First-principles data

[r²SCAN] AgGdTe2 (P3m1, No. 156): total magnetic moment per atom = 0.00 Bohr magnetons per atom
[HSE06+D3] Br3K (R-3m, No. 166): calculated smallest direct gap = 3.41 eV, ρ = 3.70 g/cm^3, energy above the convex hull of competing phases = 53 meV/atom
[HSE] beta-AsBiO4: calculated bandgap = 4.42 eV
[HSE06+D3] C2N4S2 (C2/m, No. 12): calculated smallest direct gap = 3.30 eV, ρ = 1.97 g/cm^3, energy above the convex hull of competing phases = 415 meV/atom
[LDA] CsAgPb3 (I-4m2): average volume per atom = 32.0 Å³ per atom
[r²SCAN] MgRuSnTi (F-43m, No. 216): total magnetic moment per atom = 0.00 Bohr magnetons per atom
[r²SCAN] PrThB4C4 (P4/m): average volume per atom = 11.2 Å³ per atom
[r²SCAN+D4] IOSc (R-3m, No. 166): minimum VB1–VB2 splitting over states near the VBM = 0.00 eV, mh* along the lightest direction = 0.48 m0, hole effective mass in the heaviest direction = 4.61 m0, VB1–VB2 splitting at the VBM = 0.00 eV, mean valence-band hole mass parallel to the layers = 0.48 m0
[HSE] BAsH4 (Amm2): calculated smallest direct gap = 5.73 eV
[r²SCAN+rVV10] Cl3Y (P6_3/m, No. 176): mean refractive index change per unit pressure = 18.95 10⁻³ per GPa, maximum stress-optic constant C = 9.18 per TPa, maximum acousto-optical figure of merit n⁶p²/(ρv³) for longitudinal sound waves = 11.7 10⁻¹⁵ s³/kg, Brillouin figure (n⁷p²/ρv)_max = 290.6 10⁻⁹ m² s/kg
[r²SCAN] Ni2P (Fm-3m, No. 225): spectral width of the hyperbolic region = 0.00 eV, CIELAB chroma C*ab = 5, L* = 71, a* (redness/greenness) = 4, colour coordinate b* = -1, plasma energy (minimum over polarisation directions) = 6.79 eV
[r²SCAN] As2Mn3 (Pn-3m, No. 224): maximum local moment m_max = 4.00 Bohr magnetons, saturation magnetic polarisation Js = 0.00 T, min(E_non-FM) − EFM = -364 meV per magnetic atom; vs expt.: As2Mn3 (C2/m): ordered moment = 4.48 μB (for Mn, give or take 0.13, the largest of four Mn sites, at 3 K, by neutron diffraction, on a powder), saturation moment per atom = 0.1938 μB (magnetometry)
[the Wannier-Mott model (on r²SCAN's masses and permittivity)] BrORb3 (Pm-3m, No. 221): exciton binding energy in the hydrogenic Wannier model = 0.461 eV, Wannier-Mott exciton radius = 5.5 Å
[r²SCAN+rVV10] Ca3MgPt2 (P2_1/m, No. 11): spectral width of the hyperbolic region = 0.00 eV, CIELAB chroma C*ab = 19, L* = 83, a* (redness/greenness) = -6, colour coordinate b* = 18, plasma energy (minimum over polarisation directions) = 2.50 eV
[r²SCAN+rVV10] Li2O7Si3 (Pbcm, No. 57): low-frequency dielectric constant = 4.6
[r²SCAN] Sc4TaN5 (R-3m): total magnetic moment per atom = 0.00 Bohr magnetons per atom
[phonons alone in r²SCAN, at 300 K] Sc2AsTe (P63/mmc): electronic mean free path ℓ at room temperature calculated with r²SCAN = 7.5 nm
[HSE] AsMg3NaSi (P4/nmm, No. 129): total magnetic moment per atom = 0.00 Bohr magnetons per atom
[r²SCAN+rVV10] CaO6V2 (C2/m, No. 12) (remark: without LO-TO splitting): highest phonon wavenumber at q = 0 (without LO–TO splitting) = 993 cm^-1; vs expt.: highest zone-centre phonon = 958 cm⁻¹ (powder, Raman spectroscopy)
[a learned potential, Reuss's bound at 300 K, on a structure that the potential relaxed and DFT didn't] InPd2Tb2 (P4/mbm, No. 127): Reuss bulk modulus at room temperature from a machine-learning interatomic potential = 93.1 GPa
[r²SCAN+rVV10] AuCs3K2Sb2 (P6_3/mmc, No. 194): total magnetic moment per atom = 0.00 Bohr magnetons per atom
[Boltzmann equation in PET-OMat, on a structure that the potential relaxed and DFT didn't] BaCeN2 (P6_3/mmc, No. 194), temperature: 300: Tr(κL)/3 at room temperature (BTE, ML interatomic potential) = 2.53 W/(m K), MLIP-BTE lattice thermal conductivity κL in the best-conducting direction at room temperature = 2.92 W/(m K), min. principal κL (300 K, BTE, MLIP) = 2.34 W/(m K), ratio of maximum to minimum directional lattice thermal conductivity at room temperature from the Boltzmann transport equation with a machine learning interatomic potential = 1.25, average isotopically pure lattice thermal conductivity at room temperature (BTE, machine-learning potential) = 2.54 W/(m K), mean relative phonon linewidth at room temperature (BTE, machine-learning potential) = 6.3 %
[r²SCAN] NaLaIrH6 (F-43m): ρ = 5.98 g/cm^3, energy above the convex hull of competing phases = 12 meV/atom, cohesive energy Ec = 3.48 eV/atom, DOS at the Fermi level = 0.17 per eV per atom
[r²SCAN] CaCo4LiSi4 (P4/mmm, No. 123): average volume per atom = 14.1 Å³ per atom
[r²SCAN+rVV10] As5HfNd3 (P6_3/mcm, No. 193) (remark: 4f moments left out): total magnetic moment per atom = 0.00 Bohr magnetons per atom
[phonons alone in r²SCAN, at 300 K] BeNi2Zn2 (I4/mmm, No. 139): electronic mean free path ℓ at room temperature calculated with r²SCAN = 18.2 nm
[r²SCAN+rVV10, quasi-harmonic to first order] BaK3SbTe (Pmma, No. 51): direction-averaged linear expansion coefficient αL(300 K) computed with the r2SCAN functional = 31.9 ppm/°C, r2SCAN Grüneisen parameter γ at room temperature = 1.84, thermal pressure coefficient αK_T at room temperature calculated with r²SCAN = 1.99 MPa/K
[r²SCAN] Heusler Cu2GaSc: average volume per atom = 14.4 Å³ per atom; vs expt.: volume = 14.59 Å³/atom (diffraction)
[r²SCAN, averaged at 300 K] Rb3TlF4 (Pm-3m): ⟨mh*⟩ = 0.71 m0
[r²SCAN+rVV10] Ga4S4Si (I-4, No. 82): ρ = 3.72 g/cm^3, energy above the convex hull of competing phases = 43 meV/atom, cohesive energy Ec = 3.90 eV/atom
[r²SCAN] AcHO (P-43m, No. 215): calculated smallest direct gap = 3.65 eV
[r²SCAN+rVV10] monoclinic InGaO3 (C2/m) (remark: without LO-TO splitting): highest phonon wavenumber at q = 0 (without LO–TO splitting) = 734 cm^-1